Q: What does GGA-PBEsol give for monoclinic ordered MgSnSe1.5Te0.5 (Cm) (at the lattice parameters of Mg2Pb2Se3Te) (remark: doubtful)?
A: The static dielectric constant is 79.2.

Task: estimate the PET-MAD-S 1.6 (machine-learned potential) result for hexagonal Ta4AuSiC2 (P-6m2).
Answer: incompressibility 210 GPa

Task: estimate the GGA-PBEsol result for Fe3PbGe2 (P-6m2) (on the lattice of Fe3Sn2Pb).
Answer: lowest Γ-point phonon frequency excluding acoustic modes (imaginary reported as negative) 83.53 cm-1

Q: What does MACE-MPA-0 (machine-learned potential) give for LiYAuGa (F-43m)?
A: The VRH shear modulus G is 25.40 GPa, the Hill Young's modulus EH is 69.14 GPa, the elastic constant C11 is 109.1 GPa, the elastic constant C12 is 69.83 GPa, the elastic constant C44 is 30.16 GPa and the Poisson's ratio from the Hill-averaged bulk and shear moduli is 0.361.

Q: What does PBEsol+D4+SOC give for orthorhombic Cd3STe2 (Imm2) (ε_biax = -3% in the (001) plane)?
A: The calculated bandgap energy is 0.32 eV.

When unstrained TiN (Fm-3m) is measured, the plasma energy is 7 eV.
Task: estimate the r2SCAN+D3(BJ) result for rock-salt TiN (Fm-3m) (+1.5% biaxial strain in the (001) plane).
Answer: average DOS within approximately ±0.2 eV of the Fermi level 0.412 states/eV per atom, Fermi-surface average of vF 7.188 10⁵ m/s, unscreened plasma energy averaged over polarisation directions 7.779 eV, in-plane Drude plasma frequency 7.706 eV, c-axis Drude plasma frequency 7.922 eV and orientation-averaged ρλ product 6.080 10⁻¹⁶ Ω m²

Task: estimate the BLYP result for CdHg2Zn2Se5 (R3m) (remark: doubtful: it includes the strain energy of another functional's geometry).
Answer: formation enthalpy -0.41 eV per atom

Q: What does HSE06+D3(BJ) give for monoclinic MgBi2F8 (magnesium bismuth fluoride) (C2/m)?
A: The formation enthalpy is -2.79 eV per atom.

Q: What does Stillinger-Weber (force field) give for tetragonal ordered CdS0.25Se0.5Te0.25 (P-4m2) (remark: without LO-TO splitting)?
A: The ω_max(Γ) is 364 cm-1.

Q: What does r2SCAN+rVV10 give for cubic ReRhCoSi (rhenium rhodium cobalt silicide) (F-43m) (at the lattice parameters of MnRhCoSi)?
A: The net magnetic moment μ is 1.03 μB/atom.

Q: What does optB86b-vdW+U give for Zn7Se4S2Te (Cm) (+5.4% shear strain between [001] and [010])?
A: The calculated direct gap Eg,dir is 1.033 eV.

Task: estimate the DD-r2SCANH result for BTe (R-3m).
Answer: calculated bandgap energy 2.13 eV

Q: What does HSE give for tetragonal V2RhSi2 (vanadium rhodium silicide) (P4/mbm) (at the lattice parameters of Ti2RhSi2)?
A: The calculated bandgap energy is 0.00 eV.

Q: What does r²SCAN give for rhombohedral HfTeH2 (R3m)?
A: The formation enthalpy is -0.59 eV per atom.

Measurements on Ba2CaB2O6 (C2/m) find a volume of 13.76 Å³/atom (diffraction).
Q: What does AM05 give for rhombohedral Ba2CaB2O6 (R-3m)?
A: The V/N is 13.7 Å³ per atom.

Q: What does r²SCAN give for tetragonal ScZrRu2 intermetallic (I4/mmm)?
A: The average DOS within approximately ±0.4 eV of the Fermi level is 0.465 states/eV per atom.

Q: What does GGA-PBEsol give for MoCo2 (Immm) (+3% biaxial strain in the (001) plane, other dimensions held)?
A: The average DOS within approximately ±0.2 eV of the Fermi level is 1.358 states/eV per atom, the Fermi-surface average of vF is 2.671 10⁵ m/s, the spin polarization near the Fermi level is -41.10 %, the max. atomic spin moment ms is 0.759 μ_B, the strain energy Es is 37.34 meV atom⁻¹ and the ⟨σ∥⟩ (tension positive) is 15.63 GPa.

Q: What does WC give for tetragonal PdNiSn4 intermetallic (P4/mmm)?
A: The average DOS within approximately ±0.4 eV of the Fermi level is 0.422 states/eV per atom.

Q: What does r²SCAN give for rhombohedral CsIrS2 (cesium iridium sulfide) (R3m) (remark: without LO-TO splitting)?
A: The ω_max(Γ) is 342 cm-1.

Task: estimate the HSE result for monoclinic PbHg3Se2Te2 (Cm).
Answer: calculated direct gap Eg,dir 0.764 eV

In the lab, LiNbO3 (R3c) shows a band gap of 4.0 eV (approximate value).
Q: What does TPSSh give for LiNbO3 (P4mm)?
A: The calculated bandgap energy is 2.96 eV.

Experiment gives CaAl4O7 (C2/c) a formation enthalpy of -3999.1 kJ/mol (298 K).
Task: estimate the HSE result for CaAl4O7 (C2/c).
Answer: formation enthalpy -3.17 eV per atom

Q: What does r²SCAN give for tetragonal Sc3Cu2Al intermetallic (P4/mmm)?
A: The ρλ along the c-axis is 18.10 10⁻¹⁶ Ω m².

Q: What does r²SCAN give for orthorhombic PdSnIn2 intermetallic (Cmmm)?
A: The lowest Γ-point phonon frequency excluding acoustic modes (imaginary reported as negative) is -46.95 cm-1.

Q: What does HSE12 give for orthorhombic NiSi (Pnma) ([100] axis strained uniaxially by +2%)?
A: The average DOS within approximately ±0.2 eV of the Fermi level is 0.221 states/eV per atom, the strain energy Es is 1.355 meV atom⁻¹ and the applied uniaxial stress (σ > 0 for tension) is 1.517 GPa.

Task: estimate the r²SCAN result for rock-salt SnTe (Fm-3m) (ε_biax = +2% in the (111) plane).
Answer: strain energy Es 5.445 meV atom⁻¹ and ⟨σ∥⟩ (tension positive) 1.329 GPa

Q: What does r²SCAN give for hexagonal DyAg3Ga2 intermetallic (P6/mmm)?
A: The V/N is 19.6 Å³ per atom.

Q: What does SCAN give for tetragonal HfNbAg intermetallic (P4/nmm)?
A: The formation enthalpy is -0.11 eV per atom.

Task: estimate the r²SCAN result for cubic W3Ag intermetallic (Pm-3m).
Answer: calculated bandgap energy 0.00 eV

Q: What does HSE give for tetragonal Rb2GeF2Cl4 (I4/mmm)?
A: The calculated bandgap energy is 4.56 eV.

Q: What does HISS+SOC give for tetragonal ordered Ba0.5Sr0.5CaSb (I4mm)?
A: The V/N is 36.3 Å³ per atom.

Q: What does r²SCAN give for triclinic Cs2Ag2ZrS3Se (P1)?
A: The Debye temperature from elastic constants is 183.3 K.